Computed values

In2GaAlAs4 (Pmm2), +3.6% biaxial strain in the (010) plane; CHGNet 0.3.0 (machine-learned potential); energy relative to the unstrained cell 9.855 meV/atom; mean in-plane stress, positive in tension 1.728 GPa
PbZn2SeTe2 (Imm2, orthorhombic); r2SCAN; calculated smallest direct gap 1.480 eV
Sr2HfTiO6 (I4/m, tetragonal); PBE; mean electron mass 0.76 electron masses
Cd2Bi (Fmmm); PBE (remark: doubtful); volume 26.5 Å³ per atom
half-Heusler TaFeSb (F-43m, cubic); PBEsol; lowest optical phonon at the zone centre (negative if imaginary) 184.6 cm⁻¹; mean electronic relative permittivity 20.99; long-wavelength refractive index (mean over directions) 4.582; birefringence (extraordinary less ordinary index) 0.000
Au2O3 (Fdd2, orthorhombic); PBEsol; volume 13.1 Å³ per atom [measured: volume 12.95 Å³/atom (diffraction)]
C14 Laves phase NbFe2 (P6_3/mmc, hexagonal), +2% biaxial strain in the (0001) plane, other dimensions held; PBE (remark: doubtful); energy relative to the unstrained cell 12.37 meV/atom
Pb2In (I4/mmm, tetragonal); PBE+D3(BJ); lowest optical phonon at the zone centre (negative if imaginary) 65.16 cm⁻¹
HfS3 (P2_1/m, monoclinic), +4.5% biaxial strain in the (001) plane, other dimensions held; LDA (remark: doubtful); mean electron mass 0.69 electron masses
KGdSiS4 (P2_1/m, monoclinic); PBE+U; net moment 1.00 μB per atom
SiSn (P63mc); GFN1-xTB (tight binding); volume 27.5 Å³ per atom
LiCu2P2 (I4/mmm, tetragonal), +2.4% uniaxial strain along [001], other dimensions held; LDA; density of states within about 0.2 eV of the Fermi level 0.183 states/eV per atom; energy relative to the unstrained cell 5.907 meV/atom; uniaxial stress, positive in tension 5.480 GPa
Zn4SnGeSi2N8 (P1, triclinic); PET-OMat-S (machine-learned potential); volume 11.7 Å³ per atom
Pb2TiRuO6 (I4/m, tetragonal); MACE-MPA-0 (machine-learned potential); energy of formation -1.78 eV per atom
GaAlO3 (R3m, rhombohedral); WC (remark: doubtful: it includes the strain energy of another functional's geometry); energy of formation -2.55 eV per atom
vacancy-ordered double perovskite Rb2PtCl6 (Fm-3m); HSE06@PBE; calculated smallest direct gap 3.252 eV
Cr2NF (R-3m, rhombohedral); PBE (remark: doubtful); density of states within about 0.2 eV of the Fermi level 0.891 states/eV per atom; mean Fermi velocity 2.159 10⁵ m/s
Co6MnO8 (R-3m); PBE; density 6.029 g/cm³; mean distance to the nearest neighbour 2.005 Å; lattice constant a 5.832 Å; lattice constant c 15.05 Å; mean distance from the Co site to its 6 nearest neighbours 2.104 Å
DyFe8NiSi2 (I4_1/amd, tetragonal); PBE; volume 12.8 Å³ per atom
Al2InGaSe6 (P-3m1, trigonal); r2SCAN; density of states within about 0.2 eV of the Fermi level 0.369 states/eV per atom
ZrSnSe4 (P-4m2, tetragonal), at 4 GPa; PBE; volume 24.2 Å³ per atom
Ni (Fm-3m, cubic); rSCAN; density of states within about 0.2 eV of the Fermi level 1.445 states/eV per atom; mean Fermi velocity 3.188 10⁵ m/s; spin polarisation near the Fermi level -80.25 %; largest spin moment on one atom 0.773 μB [measured: ordered moment 0.6 μB (fcc, for Ni, 0 K, neutron diffraction)]
Ag2V3S6Te (P-62m, hexagonal), +2.4% uniaxial strain along [1-100]; r2SCAN; mean transverse strain -0.473 %
Li2Br3 (R-3c); AM05; density of states within about 0.2 eV of the Fermi level 1.048 states/eV per atom
SnAg2In (Fm-3m), at 12 GPa; r2SCAN; density of states within about 0.2 eV of the Fermi level 0.407 states/eV per atom; mean Fermi velocity 11.70 10⁵ m/s
LiAgP2S6 (C2, monoclinic), -1.5% biaxial strain in the (010) plane; HSE06@PBE; calculated smallest direct gap 2.690 eV
CaLa2FeO6 (R-3, rhombohedral); rSCAN; net moment 0.40 μB per atom
Ge5Si3 (R3m, rhombohedral), +2.25% uniaxial strain along [0001]; LDA; mean electron mass 0.16 electron masses
Lu2NiAlO6 (P4/mmm, tetragonal), at 4.5 GPa; PBE; density of states within about 0.2 eV of the Fermi level 0.093 states/eV per atom; spin polarisation near the Fermi level 2.09 %
ZrVS4 (P-3m1), +0.5% biaxial strain in the (0001) plane; PBE+D3(BJ); lattice constant a 3.465 Å; lattice constant c 11.07 Å; density 3.900 g/cm³; mean distance to the nearest neighbour 2.464 Å; shortest distance from Zr to its first shell of neighbours 2.525 Å; longest distance from Zr to its first shell of neighbours 2.525 Å
Mn4Co8Ga3Ge (R-3m, rhombohedral); PBE; net moment 1.08 μB per atom
Co2Pd (I4/mmm, tetragonal); PBE; volume 12.5 Å³ per atom